Compound & Space group & Case & Theory & Result & lab value \\
\hline
Na$_{3}$La$_{3}$S$_{3}$Te$_{2}$Se & Cm, no. 8 & - & HSE06 & calculated E$_{g}$ (direct) 2.956 eV; hole eff. mass (directional harmonic avg.) 0.743 m_0 & - \\
RbAlPH & P6$_{3}$mc, no. 186 & -3% (0001) biaxial strain & LDA & calculated E$_{g}$ (direct) 2.335 eV & - \\
scheelite-type CaMoO4 & I41/a & - & r2SCANh & calculated E$_{g}$ (direct) 4.820 eV & band gap = 3.79 eV (tetragonal scheelite, powder, UV-vis diffuse reflectance) \\
LiBaOH & P4/nmm, no. 129 & - & DD-RSH-CAM & calculated E$_{g}$ (direct) 4.258 eV & - \\
MgCd$_{2}$S$_{3}$ & P3m1, no. 156 & +3.6% (0001) biaxial strain & GW (G0W0@PBE) & calculated E$_{g}$ (direct) 2.288 eV & - \\
InAlPAs & P3m1, no. 156 & - & r2SCAN+SOC & calculated E$_{g}$ (direct) 1.648 eV & - \\
Ge$_{2}$SnS$_{2}$Te & P3m1, no. 156 & - & OFR2 & calculated E$_{g}$ (direct) 0.403 eV & - \\
Pb5Se4Te & R3m & - & HSE06 & calculated E$_{g}$ (direct) 1.728 eV; hole eff. mass (directional harmonic avg.) 0.560 m_0 & - \\
HfAs$_{2}$O$_{6}$F$_{2}$ & P-3m1, no. 164 & - & RS-DDH & calculated E$_{g}$ (direct) 7.765 eV & - \\
RbCuTe & P-6m2, no. 187 & same cell size and shape as KCuTe & r2SCAN & calculated E$_{g}$ (direct) 1.235 eV & - \\
Sr$_{2}$SCl$_{2}$ & P-3m1, no. 164 & - & CAM-B3LYP & calculated E$_{g}$ (direct) 8.107 eV & - \\
K$_{2}$LaYO$_{4}$ & P2/m, no. 10 & strained +2.25% in shear between [010] and [001] & HSE06 & calculated E$_{g}$ (direct) 5.079 eV & - \\